First-principles data

Mn3Cr3O8 in C2/m by r2SCAN+U => volume per atom 10.9 Å^3/atom
TlNbTeO6 in #46 by r2SCAN => volume per atom 15.3 Å^3/atom
InGa2Te3 in #12 by r2SCAN+rVV10 => volume per atom 32.2 Å^3/atom
Ti2NiSi2 in C2/m by r2SCAN => volume per atom 13.8 Å^3/atom
Mo3B in #63 by r2SCAN => volume per atom 13.1 Å^3/atom
Ba2OTe in P4/nmm by HSEsol => volume per atom 31.0 Å^3/atom [expt.: volume 31.49 Å³/atom (200 K, diffraction)]
InWO4 in #65 by r2SCAN => volume per atom 12.1 Å^3/atom
ilmenite-type ZnGeO3 in #148 by r2SCAN => volume per atom 9.9 Å^3/atom
PbSb2O6-type SrSb2O6 in #162 by r2SCAN+rVV10 => volume per atom 14.3 Å^3/atom [expt.: volume 14.35 Å³/atom (294 K, diffraction)]
ZrSn2 in #70 by r2SCAN => volume per atom 22.8 Å^3/atom
K2TlGdI6 in #5 by r2SCAN+rVV10 => volume per atom 45.8 Å^3/atom
Na2ZrS3 in C2/m by r2SCAN+rVV10 => volume per atom 20.7 Å^3/atom
Na5Cu3(HAsO4)(AsO4)3 in #1 by r2SCAN+U => volume per atom 12.4 Å^3/atom
KCuTe in #194 by r2SCAN+rVV10 => volume per atom 27.9 Å^3/atom [expt.: volume 28.57 Å³/atom (diffraction)]
GaSi2P in #160 by r2SCAN => volume per atom 20.2 Å^3/atom
Co5Pt in #12 by r2SCAN => volume per atom 11.7 Å^3/atom
PtSbTe in P213 by r2SCAN+rVV10 => volume per atom 23.7 Å^3/atom
Hf2TaSi2 in #127 by r2SCAN => volume per atom 17.1 Å^3/atom
Na2Ti2O5 in C2/m by HSE06 => volume per atom 13.7 Å^3/atom
Co7Ni3 in #38 by PBEsol => volume per atom 10.4 Å^3/atom
YScS2 in #166 by PBEsol => volume per atom 18.7 Å^3/atom
Er5Rh2O12 in #12 by r2SCAN => volume per atom 12.7 Å^3/atom
NaHgF3 in R3c by rev-vdW-DF2 => volume per atom 15.1 Å^3/atom
Ruddlesden–Popper Ba3Zr2O7 by r2SCAN+rVV10 => volume per atom 15.9 Å^3/atom